Computed values

VMoC2 in R-3m / DFT (r2SCAN) / E_f -0.20 eV atom⁻¹
orthorhombic MnGe2O6 in Pbcn / DFT (r2SCAN) / E_f -1.84 eV atom⁻¹
orthorhombic copper selenide Cu7Se4 in Cmm2 / DFT (r2SCAN) / E_f -0.11 eV atom⁻¹
triclinic nickel niobium oxide NiNbO3 in P-1 / r2SCAN+rVV10 / E_f -2.14 eV atom⁻¹
Hg3BeS4 in I-42m / DFT (r2SCAN) / E_f -0.44 eV atom⁻¹
VCr2B4 in Immm, no spin / DFT (r2SCAN) / E_f -0.56 eV atom⁻¹
tetragonal Ba3BN3 in P4/mmm / DFT (r2SCAN) / E_f -1.00 eV atom⁻¹
orthorhombic cesium lead fluoride in Pnma / hybrid DFT (HSE06) / E_f -2.55 eV atom⁻¹
fct PtCo / DFT (r2SCAN) / E_f -0.14 eV atom⁻¹
tetragonal hafnium palladium telluride HfPd5Te2 in I4/mmm / DFT (r2SCAN) / E_f -0.66 eV atom⁻¹
orthorhombic scandium hafnium nitride ScHfN in Cmmm / DFT (r2SCAN) / E_f -1.32 eV atom⁻¹
monoclinic silver(II) oxide / DFT (r2SCAN) / E_f -0.16 eV atom⁻¹ [experiment: formation enthalpy = -12 kJ/mol (at 298 K)]